Calculated properties

At the DD-r2SCANH with spin-orbit coupling level, LaICl2 [P21/m, no. 11] shows a lowest direct band-to-band transition energy minus band gap in DD-r2SCANH of 0.00 eV.
According to r2SCAN+D4, zircon-type NbBO4 has an atomic volume of 8.8 Å3/atom. In experiments on NbBO4 (I41/amd), the volume is 8.81 Å³/atom (diffraction).
At the r2SCAN meta-GGA level, C15 TiFe2 shows a mass per unit volume of 6.66 g/cm³, an energy relative to competing phases of -64 meV atom⁻¹, a cohesive energy of the solid of 4.89 eV atom⁻¹ and a density of states at the Fermi level of 0.70 per eV per atom.
According to r2SCAN meta-GGA, KSnF3 [R3c, no. 161] has an atomic volume of 19.7 Å3/atom. Experiment gives KSnF3 (P-1) a volume of 19.00 Å³/atom (293 K, diffraction).
According to r2SCAN, averaged at 300 K, Cu2ZnGeSe4 [I-4, no. 82] has an average hole effective mass of 0.61 m₀.
At the r2SCAN meta-GGA level, ordered Ba0.5Sr0.5TiO3 [R3m, no. 160] (remark: without LO-TO splitting) shows a highest Γ-point phonon frequency of 805 cm-1.
According to r2SCAN meta-GGA, ZrSi2-type HfSi2 has an atomic volume of 16.2 Å3/atom. In the lab, it shows a volume of 16.23 Å³/atom (diffraction).
At the HSE06 hybrid DFT level, SrCl2 [P4/nmm, no. 129] shows an atomic volume of 27.3 Å3/atom. Experiment gives SrCl2 (Fm-3m) a volume of 28.23 Å³/atom (diffraction).
At the HSE06 hybrid DFT level, TlPdPS4 [I4/mcm, no. 140] shows a calculated energy gap of 1.94 eV.
At the r2SCAN meta-GGA level, BaB2S4 [I422, no. 97] shows a mean sound velocity (Debye average) of 2.89 km s⁻¹, a highest acoustic velocity v_max over all propagation directions of 6.92 km s⁻¹, a minimum sound velocity over all directions of 2.09 km s⁻¹, a Zac (polycrystalline) of 15.4 MRayl and a Cahill–Watson–Pohl κL,min at T = 300 K of 0.68 W m⁻¹ K⁻¹.
According to r2SCAN+rVV10, AuTeSe [P2/c, no. 13] has a hyperbolic bandwidth of 0.00 eV, a chroma C* of 9, a lightness index L* of 84, an a* (redness/greenness) of -2, a b* value of 9 and a plasma energy (minimum over polarisation directions) of 1.32 eV.
At the the Bethe-Salpeter equation (on r2SCAN's bands) level, LiNbO3-type MgGeO3 shows a lowest singlet exciton binding energy from the Bethe–Salpeter equation of 0.366 eV, an energy separation from S1 to the first bright excitonic state of 0.000 meV, a total oscillator strength per unit volume of the lowest-energy bright exciton of 0.85 per nm³ and a ΔEST of 50.8 meV.
At the r2SCAN meta-GGA level, Li2LaSbS4 [C2, no. 5] shows a formation energy of -1.43 eV atom⁻¹.
According to r2SCAN meta-GGA, CaCuGa3 [I4mm, no. 107] has a net spin moment of 0.00 Bohr magnetons per atom.
At the r2SCAN, of the electrons alone, at long wavelengths level, Th2N2S [P-3m1, no. 164] shows a n of 2.657 and a n_max − n_min of 0.010.
According to r2SCAN with independent particles and HSE06's gap, at long wavelengths, thiogallate-type CdAl2Se4 has a long-wavelength birefringence in the independent-particle approximation of 0.019 and a n(0) (IPA) of 2.36.
At the r2SCAN meta-GGA level, ordered Na0.5Li0.5Br [Pmn21, no. 31] shows a formation energy of -1.73 eV atom⁻¹.
According to r2SCAN meta-GGA, LiHg2GaS4 [I-42m] has a mh* along the heaviest direction of 0.94 m₀, an energy separation to the next band at the valence band maximum of 0.00 eV, a smallest vertical gap to the next band up among states near the conduction band edge of 2.68 eV, a smallest energy separation to the next band among states near the valence band maximum of 0.00 eV, a splitting between the spin-up and spin-down conduction band minima of 0.00 eV and an energy separation between the VBM and the opposite-spin valence band edge of 0.00 eV.
At the HSE06 hybrid DFT level, AlGeS3 [R-3, no. 148] shows a calculated direct gap Eg^dir of 3.10 eV.
According to r2SCAN+rVV10, thortveitite-type In2Si2O7 has a net spin moment of 0.00 Bohr magnetons per atom.
According to time-dependent r2SCAN, LiAc3AlS7 [P63, no. 173] has an energy of the dominant peak in the electron energy-loss spectrum from time-dependent DFT of 24.2 eV.
At the PET-MAD, harmonic (on a structure that the potential relaxed and DFT didn't) level, YCI [C2/m, no. 12] shows a frequency of the softest zone-centre optic mode with a machine-learning interatomic potential (negative when imaginary) of 58 cm-1, an ω_max(Γ) (MLIP, no LO-TO splitting) of 1524 cm-1, a lowest cell-doubling zone-boundary phonon frequency (MLIP, imaginary modes shown as negative) of 14 cm-1, a largest imaginary phonon frequency from a machine-learning potential (given as negative, 0 if none) of 0 cm-1, a maximum phonon frequency (machine-learning potential) of 1524 cm-1 and a MLIP-predicted mean phonon wavenumber of 262 cm-1. Experiment gives it a highest zone-centre phonon of 1588 cm⁻¹ (Raman).
According to r2SCAN+rVV10, ordered Cs0.5K0.5IF2 [C2/c, no. 15] has a Vzz(I) of 206.13 10²¹ V/m², an asymmetry parameter of the electric field gradient at the iodine site of 0.01 and a ¹²⁷I NQR frequency ν2 (±3/2 ↔ ±5/2) of 1028.7 MHz.
According to DD-RSH-CAM with spin-orbit coupling, defect chalcopyrite CdGa2Te4 [I-4] has a calculated Eg^dir − Eg (DD-RSH-CAM) of 0.07 eV.